GLLB-SC gives orthorhombic barium tin sulfide (Ba3SnS4) [Pmm2, no. 25] a hole effective mass (harmonic mean over directions) of 0.770 mₑ. optB88-vdW predicts that wolframite-type VInO4 (+2% (100) biaxial strain, out-of-plane dimension fixed) has a hole effective mass (harmonic mean over directions) of 1.218 mₑ. AM05 predicts that orthorhombic indium tantalum oxide (InTaO4) [Cmcm, no. 63] ((001) plane strained biaxially by -0.8%) has a hole effective mass (harmonic mean over directions) of 1.452 mₑ. GGA-PBEsol gives orthorhombic cesium niobium oxide (Cs3NbO4) [Imm2, no. 44] ((001) plane strained biaxially by +1.5%) (remark: doubtful) a hole effective mass (harmonic mean over directions) of 6.287 mₑ. BLYP gives monoclinic Bi2PS2 [C2/m, no. 12] (remark: doubtful: the gap is so narrow that the bands may be inverted) a hole effective mass (harmonic mean over directions) of 0.304 mₑ. vdW-DF2 gives orthorhombic PdCs2F3Br [Amm2, no. 38] (remark: doubtful: it relaxed to a cell whose proportions differ from the given one's by over 8%) a hole effective mass (harmonic mean over directions) of 3.171 mₑ. AM05 predicts that tetragonal lithium silver indium selenide (LiAgIn2Se4) [I-4, no. 82] ((100) plane strained biaxially by +2%) has a hole effective mass (harmonic mean over directions) of 0.327 mₑ. LDA predicts that half-Heusler NiTiGe (+1.6% [111] uniaxial strain) has a hole effective mass (harmonic mean over directions) of 0.875 mₑ, a strain-induced change in total energy of 2.604 meV per atom and a uniaxial tensile stress (negative in compression) of 4.087 GPa. r²SCAN gives monoclinic tin niobium oxide (SnNb2O6) [C2/c, no. 15] (-2.4% [100] uniaxial strain) a hole effective mass (harmonic mean over directions) of 0.894 mₑ, a strain-induced change in total energy of 3.697 meV per atom and a uniaxial tensile stress (negative in compression) of -3.501 GPa. r2SCAN+D3(BJ) predicts that triclinic C2F6Hg2O6S2 [P-1, no. 2] (under 1.5 GPa) (remark: doubtful) has a hole effective mass (harmonic mean over directions) of 5.047 mₑ. optPBE-vdW predicts that trigonal SiP2O6F2 [P-3, no. 147] (remark: doubtful) has a hole effective mass (harmonic mean over directions) of 2.683 mₑ. LAK predicts that Mg2ZnO3 [P21/m] has a hole effective mass (harmonic mean over directions) of 1.408 mₑ. r²SCAN predicts that rhombohedral yttrium iridium oxide (Y6IrO12) [R-3, no. 148] (+4.5% [0001] uniaxial strain) (remark: doubtful) has a hole effective mass (harmonic mean over directions) of 3.478 mₑ. LAK gives HfPoSe4 [P2/m] a hole effective mass (harmonic mean over directions) of 0.379 mₑ. r²SCAN gives trigonal ordered CaZn2S2.5Te0.5 [P3, no. 143] a hole effective mass (harmonic mean over directions) of 0.699 mₑ. r2SCAN+SOC predicts that ScCN2F [Cmcm] has a hole effective mass (harmonic mean over directions) of 0.780 mₑ. GGA-PBEsol predicts that rhombohedral TaLi3S3Te [R3m, no. 160] has a hole effective mass (harmonic mean over directions) of 1.709 mₑ, a G_Hill of 5.96 GPa, an aggregate Young's modulus Y (VRH) of 15.16 GPa, a C11 of 19.91 GPa and a C12 of 5.77 GPa. GGA-PBEsol predicts that titanite-type CaGe2O5 [C2/c, no. 15] has a hole effective mass (harmonic mean over directions) of 2.582 mₑ. LDA gives C9H9ClO3 [P21] a hole effective mass (harmonic mean over directions) of 2.677 mₑ. GGA-PBEsol gives orthorhombic silver oxide (Ag2O3) [Fdd2, no. 43] ((100) plane strained biaxially by +1%) a hole effective mass (harmonic mean over directions) of 2.858 mₑ, a strain-induced change in total energy of 1.014 meV per atom and an avg. in-plane stress (+ = tension) of 1.602 GPa. rev-vdW-DF2 gives rhombohedral CaS2C2O6F6 [R-3, no. 148] ((0001) plane strained biaxially by +2.4%) (remark: doubtful) a hole effective mass (harmonic mean over directions) of 6.103 mₑ. SCAN gives orthorhombic Si2GeO6 [C222, no. 21] (remark: doubtful) a hole effective mass (harmonic mean over directions) of 2.995 mₑ. GGA-PBEsol predicts that chalcostibite CuSbS2 [Pnma] (at 3 GPa) has a hole effective mass (harmonic mean over directions) of 2.072 mₑ. LDA predicts that monoclinic Pd2SiS6 [C2/m, no. 12] has a hole effective mass (harmonic mean over directions) of 1.099 mₑ. AK13 predicts that tetragonal ordered Ga0.2Al0.8As0.4Sb0.6 [I-4m2, no. 119] has a hole effective mass (harmonic mean over directions) of 0.265 mₑ. r2SCAN+rVV10 gives hexagonal molybdenum selenide (MoSe2) [P-6m2, no. 187] (under 2 GPa) a hole effective mass (harmonic mean over directions) of 0.945 mₑ and a median photon energy of the optical transitions of 3.850 eV. In the lab, MoSe2 (P63/mmc) shows a hole mass of 0.6 m_e (monolayer, 80 K, micro-ARPES). TM gives SiO2 [P6322] (-3% uniaxial strain along [1-100]) (remark: doubtful: the cells may differ in a second way, such as a distortion that only some of them made, so their differences needn't come from the stated change) a hole effective mass (harmonic mean over directions) of 1.952 mₑ. GGA-PBEsol predicts that tetragonal CuLiPb2S2F2 [P-4m2, no. 115] (remark: doubtful) has a hole effective mass (harmonic mean over directions) of 1.201 mₑ. HSE06 gives tetragonal AgCaTeF [P4/nmm, no. 129] (-1% [001] uniaxial strain) (remark: doubtful) a hole effective mass (harmonic mean over directions) of 0.581 mₑ. rev-vdW-DF2 predicts that monoclinic tin platinum sulfide (Sn2PtS6) [C2/m, no. 12] has a hole effective mass (harmonic mean over directions) of 0.535 mₑ. SCAN predicts that tetragonal ordered In0.2Al0.8As0.8Sb0.2 [I-4m2, no. 119] (at the lattice parameters of GaAl4As4Sb) has a hole effective mass (harmonic mean over directions) of 0.227 mₑ. GGA-PBEsol predicts that tetragonal silver aluminum titanium selenide (AgAlTiSe4) [I-4, no. 82] (remark: doubtful) has a hole effective mass (harmonic mean over directions) of 1.075 mₑ.